DFT results

r2SCAN+rVV10 gives K₂Cu(SO₄)₂·2H₂O in P2₁/c a calculated minimum direct band gap of 1.36 eV.
HSE06 hybrid DFT predicts that B₃CN₃ in R3m has a calculated minimum direct band gap of 7.32 eV.
Experimentally, BiSBr (Pnma) has a density of 6.83 g/cm³ (298 K, X-ray). Experimentally, BiSBr (Pnma) has a smallest direct gap of 2.03 eV (film, photothermal deflection spectroscopy). HSE06+D3 predicts that BiSBr in Pnma has a calculated minimum direct band gap of 2.84 eV, a ρ of 6.87 g/cm³ and an energy relative to competing phases of -42 meV/atom.
r2SCAN meta-GGA predicts that CoGe in Pnma has a calculated minimum direct band gap of 0.21 eV.
r2SCAN+rVV10 gives CuFe₃O₅ in C2/m a calculated minimum direct band gap of 0.36 eV.
HSE06 hybrid DFT predicts that ordered Rb₀.₅K₁.₅NiC₂ in P-3m1 has a calculated minimum direct band gap of 1.06 eV.
r2SCAN+U+rVV10 gives CsBaCrF₅ in I4/mmm a calculated minimum direct band gap of 2.32 eV.
r2SCAN+rVV10 gives Tl2Ge(BO3)2 in R-3 a calculated minimum direct band gap of 3.72 eV.
HSE06 hybrid DFT gives ordered LuCuSe₁.₅S₀.₅ in P2₁ a calculated minimum direct band gap of 1.94 eV.
r2SCAN+U gives ZnCoCr4O8 in F-43m a calculated minimum direct band gap of 2.56 eV.
HSE06 hybrid DFT predicts that Na2Se in Pnma has a calculated minimum direct band gap of 2.62 eV.
HSE06 hybrid DFT predicts that K3AgTe2 in R-3c has a calculated minimum direct band gap of 3.06 eV.
HSE06 hybrid DFT predicts that barium zinc oxysulfide in Cmcm has a calculated minimum direct band gap of 3.65 eV, a ρ of 5.32 g/cm³ and an energy relative to competing phases of 2 meV/atom.
r2SCANh predicts that Li2BeCl4 in I-4 has a calculated minimum direct band gap of 7.62 eV, a ρ of 1.89 g/cm³ and an energy relative to competing phases of 20 meV/atom.
HSE06 hybrid DFT predicts that LiBC2O6 in C2 has a calculated minimum direct band gap of 8.10 eV, a ρ of 2.09 g/cm³ and an energy relative to competing phases of 9 meV/atom.
r2SCAN+rVV10 gives LuScN2 in P4/mmm a calculated minimum direct band gap of 0.06 eV.
Experimentally, Cs2PbI2Cl2 (I4/mmm) has an optical gap of 3.01 eV (diffuse reflectance). HSE06 hybrid DFT gives Ruddlesden–Popper Cs₂PbI₂Cl₂ a calculated minimum direct band gap of 3.10 eV.
Experiment gives Cs2PdCl4 (tetragonal, P4/mmm) a density of 3.39 g/cm³. HSEsol predicts that cesium tetrachloropalladate(II) in Immm has a calculated minimum direct band gap of 3.60 eV and a ρ of 2.75 g/cm³.
HSE06 hybrid DFT predicts that Cs₂LiBiF₆ in Fm-3m has a calculated minimum direct band gap of 6.84 eV.
r2SCAN+U predicts that LuPaF8 in P-42m has a calculated minimum direct band gap of 4.38 eV.
r2SCAN meta-GGA predicts that Ge5As4 in C2/m has a calculated minimum direct band gap of 1.30 eV.
HSE06 hybrid DFT predicts that PbLuAgF₆ in P312 has a calculated minimum direct band gap of 5.32 eV, a ρ of 6.17 g/cm³ and an energy relative to competing phases of 43 meV/atom.
Experiment gives NaSbO3 (R-3) a band gap of 3.6 eV (ilmenite). GGA-PBEsol gives ilmenite NaSbO3 in R-3 a calculated minimum direct band gap of 2.99 eV.
HSE06 hybrid DFT predicts that CsAuSb in Cmce has a calculated minimum direct band gap of 1.43 eV.